According to r2SCAN, the (100) surface of SrScAs (space group I4/mmm) (8.7 Å film) has a theoretical energy band gap of 0.00 eV.
According to PBEsol, the (100) surface of SrCrMn2F8 (space group Cmmm) (3.5 Å film) (remark: not the ground state) has a theoretical energy band gap of 0.00 eV.
At the r2SCAN level, the V3Al(010) surface (space group No. 65) (6.4 Å film) shows a theoretical energy band gap of 0.00 eV. As measured, bulk V3Al (phase not stated) has a band gap of 0 eV (a metal, no gap).
According to PBEsol, the Bi2SbTe(10-10) surface (space group No. 166) (8.0 Å film) has a theoretical energy band gap of 0.00 eV.
At the HSE06 level, the Hf2GeN(11-20) surface (space group No. 194) (8.0 Å film) shows a theoretical energy band gap of 0.00 eV.
At the HISS+SOC level, the Ca4SnP(101) surface (space group No. 123) (8.2 Å film) shows a theoretical energy band gap of 0.00 eV.
According to B3LYP, Ge4SnSiN8 (space group No. 160) has a theoretical energy band gap of 3.25 eV.
At the HSE06 level, Li2HfTiRh2Pb2 (space group P-4m2) shows a theoretical energy band gap of 1.50 eV.
At the HSE06 level, a (10-10)-oriented slab of Sc3RuPt2 (about 12 Å thick ({211} on the underlying cubic axes), with Ir for the outermost Pt) shows a theoretical energy band gap of 0.00 eV.
At the PBEsol level, the (110) surface of RhPt2Ni2Al5 (space group P4/mmm) (6.2 Å film) shows a theoretical energy band gap of 0.00 eV.
At the HSE06 level, the MgSnPAs(010) surface (space group No. 9) (8.5 Å film) shows a theoretical energy band gap of 1.71 eV.
At the HSE06 level, Ca2MnBiO6 (space group No. 12) shows a theoretical energy band gap of 0.00 eV.
According to PBEsol, the CaCdPb(10-10) surface (space group No. 189) (6.7 Å film) has a theoretical energy band gap of 0.00 eV.
According to PBEsol, the (10-10) surface of TiRuP (space group P-62m) (10.7 Å film) has a theoretical energy band gap of 0.00 eV. Measurements on bulk TiRuP (P-62m) find a band gap of 0 eV (a metal, no gap).
According to PBEsol, the (110) surface of Sc2RuPd (space group P4/mmm) (4.6 Å film) has a theoretical energy band gap of 0.00 eV.
According to HSE06, the (010) surface of VGaO3 (space group Cmcm) (12.1 Å film) (remark: not the ground state; doubtful: the cells may be in different spin or electronic states, so their differences needn't come from the stated change) has a theoretical energy band gap of 2.86 eV.